First-principles data

Formula	Symmetry	Case	measured	Method	Remark	Cell volume per atom [Å^3/atom]
MgRuSn	Pmmm	-	-	PET-OMat-S (machine-learned potential)	-	20.8
O1-nickel(IV) oxide	-	-	-	SCAN+rVV10	-	9.7
tetragonal scheelite BiVO4	I41/a	+3% biaxial strain in the (110) plane	unstrained BiVO4 (Pbcn): volume = 13.44 Å³/atom (diffraction)	PBEsol	-	13.0
beta-cristobalite silicon dioxide	I-42d	-	SiO2 (P3221): volume = 12.56 Å³/atom (diffraction)	rigid-ion Morse (force field)	doubtful	17.0
BaCuSb	P-6m2	-	-	rSCAN	-	29.2
LiNbO3-type magnesium metatitanate	-	+1% uniaxial strain along [11-20]	unstrained MgTiO3 (R-3): volume = 10.26 Å³/atom (diffraction)	PET-OMat-S (machine-learned potential)	-	10.6
Ag2TeBr6	R-3	-	-	r2SCAN+D3(BJ)	-	29.2
KHS	P21/m	-	-	r2SCAN	-	23.1
silicon monophosphide	R-3m	-	SiP (Cmc21): volume = 20.64 Å³/atom (293 K, diffraction)	MACE-MPA-0+D3(BJ) (machine-learned potential)	-	20.0
W2TaVC2	Cm	-	-	MS-PBEl	-	12.4
InGa3P2As2	P3m1	-	-	optB88-vdW	-	24.0
MnAlSn	Pnma	+0.8% biaxial strain in the (001) plane	-	r2SCAN	-	15.4
AlB3N3Sb	R3m	-	-	AM05	-	9.8
Cu3AgIn	Cm	-	-	r2SCAN	-	14.6
silver vanadium trioxide	Cm	-	AgVO3 (C2/c): volume = 14.08 Å³/atom (diffraction)	PBEsol	-	17.8
anatase TiO2	I41/amd	-	volume = 11.37 Å³/atom (298 K, diffraction)	r2SCAN	-	11.5
CsRbBr2F2	I4mm	at 1 GPa	-	HSE06	-	28.4
InAlP2	Pmn21	-	-	r2SCAN+D3(BJ)+SOC	-	22.7
distrontium stannate	Pbam	-	-	HSE06	-	14.7
wurtzite indium(III) arsenide	P63mc	+1.6% uniaxial strain along [0001]	unstrained InAs (F-43m): volume = 27.79 Å³/atom (diffraction)	r2SCAN	-	28.8
ZrNiSi	I4/mmm	-	-	MACE-MPA-0 (machine-learned potential)	-	15.2
iron distannide	Fmmm	-	FeSn2 (I4/mcm): volume = 18.97 Å³/atom (diffraction)	SevenNet-l3i5 (machine-learned potential)	-	19.2
Rh2In3	P-3m1	-1.6% uniaxial strain along [0001]	-	r2SCAN	-	19.0
YHBr2	P63/mmc	+1.2% biaxial strain in the (0001) plane	-	rVV10	-	22.8
SrNbNO2	I4cm	+1% uniaxial strain along [110]	-	SevenNet-l3i5+D3(BJ) (machine-learned potential)	-	13.5
MgScRh	I4mm	-	-	r2SCAN	-	18.4
Ba2AgCuTe2F2	P-4m2	at 3 GPa	-	LDA	-	21.2
CdSnN2	I-42d	-	-	vdW-DF-cx	-	15.7
NbRh4Al5	P4/mmm	-	-	LDA	-	13.6
Pb3SnS4	R-3m	+2.4% biaxial strain in the (0001) plane	-	r2SCAN	-	26.7
C2F6O3	P-1	at 6 GPa	C2F6O3 (P-1) at ambient pressure: volume = 12.73 Å³/atom (diffraction)	HSE06+D3(BJ)	-	9.8
Cu2ZnPbSe4	I-4	at 6 GPa	-	HISS	-	21.9